Crystal  Space group  experiment  Functional  Remark  Result
CaAg3HfTa3O12(10-10) surface  No. 161  -  DFT-r2SCAN  -  surface energy 1.2 J/m2
Y2GeTe4  No. 166  -  r²SCAN+D4  -  density 5.51 g/cm³
Sc5Hg2B8(0001) surface  No. 166  -  DFT-r2SCAN  -  surface energy 0.7 J/m2
SrCrN2  No. 14  -  DFT-r2SCAN  -  net magnetic moment 0.0 μB/atom
Ba13W10O39  No. 166  -  DFT-r2SCAN  -  density 8.20 g/cm³; energy above competing phases 40 meV/atom; cohesive energy 6.32 eV/atom; states at Fermi level 0.11 per eV per atom
Na2Mg2OS2  No. 139  -  r²SCAN+rVV10  -  theoretical least direct gap 4.03 eV
Sr4As2O  P4/nmm  -  DFT-r2SCAN  -  density 4.25 g/cm³; energy above competing phases 70 meV/atom; cohesive energy 4.03 eV/atom
Lu4CoIr3  No. 229  -  DFT-r2SCAN  -  largest atomic moment 1.47 μB; magnetisation 0.00 T; size of the spin polarisation at Fermi level 0.00 %; lead of parallel spins over the best other order -72 meV per magnetic atom
AgVOF4  No. 14  -  DFT-r2SCAN  -  theoretical band gap 1.8 eV
MgZnSnIrSbO8  P21  -  DFT-HSE06  -  net magnetic moment 0.0 μB/atom
MgWMoN4H2  P3m1  -  r²SCAN+rVV10  -  volume 9 Å³/atom
Cu3ScO6  No. 65  -  r²SCAN+U+rVV10  -  bulk modulus 197 GPa
Pr3CBr5  No. 12  -  r²SCANh  -  volume 31 Å³/atom
TaW3B4  Pm  Ta0.25W0.75B (alloy, Cmcm): bulk modulus = 340 GPa (radial X-ray diffraction in a diamond-anvil cell)  DFT-PBEsol  -  bulk modulus 344 GPa
Cs2CuAlCl5F  P21/m  -  DFT-r2SCAN  -  depth of the self-trapped hole's level 2.58 eV; hole self-trapping energy 1.24 eV
Sn2TeSe  Pmc21  -  optB88-vdW  -  volume 31 Å³/atom
Hf23Ti8MoO64  No. 8  -  DFT-r2SCAN  the magnetic order is undecided  net magnetic moment 0.0 μB/atom
Ru3Be(10-10) surface  No. 194  -  DFT-r2SCAN  -  surface energy 2.3 J/m2
ordered Ta0.5Nb0.5N(013) surface  No. 44  -  DFT-r2SCAN  -  surface energy 3.1 J/m2
Pb2Lu2Bi4O11  No. 8  -  r²SCAN+U  -  theoretical band gap 1.2 eV
diniobium pentoxide  No. 15  Nb2O5 (phase not stated): formation enthalpy = -1905 kJ/mol (298 K)  DFT-r2SCAN  -  formation energy -2.9 eV/atom
NaNbTe2  No. 160  -  DFT-HSE06  -  theoretical least direct gap 1.19 eV; theoretical band gap with spin-orbit coupling 0.76 eV
PbSnCl2F4  No. 8  -  r²SCAN+rVV10  -  formation energy -2.2 eV/atom
calcite-type cadmium(II) carbonate  -  -  DFT-HSE06  -  theoretical band gap 4.7 eV